Simulation summary

When Co2MnGe (Fm-3m) is measured, the saturation moment per atom is 1.23 μB (Heusler). Calculations on Heusler Co2MnGe with HSE06 hybrid DFT (remark: in its own antiferromagnetic order) yield a net magnetization of 0.00 μB per atom.
With DFT-LDA, we obtain for Fe4O5 [Cmcm] (remark: in its own antiferromagnetic order) a net magnetization of 0.00 μB per atom.
In the lab, ZnCr2Se4 (Fd-3m) shows a saturation moment per atom of 0.8571 μB (spinel, 2 K, magnetisation). With optB88-vdW, we obtain for ZnCr2Se4 [Fd-3m] a net magnetization of 0.86 μB per atom.
Calculations on rock-salt NbC [Fm-3m] with vdW-DF-cx yield a net magnetization of 0.00 μB per atom.
With GGA-PBE, we obtain for A15 triniobium germanide a net magnetization of 0.00 μB per atom.
In experiments on NbCo3 (C15, Fd-3m), the saturation moment per atom is 0.128 μB. Calculations on NbCo3 [P63mc] with RPBE yield a net magnetization of 0.70 μB per atom.
Calculations on BaMn2Sb2 [I4/mmm] with BLYP (remark: in its own antiferromagnetic order) yield a net magnetization of 0.00 μB per atom.
With vdW-DF-cx, we obtain for Fe2BP3O12 [P63/m] (remark: in its own antiferromagnetic order) a net magnetization of 0.00 μB per atom.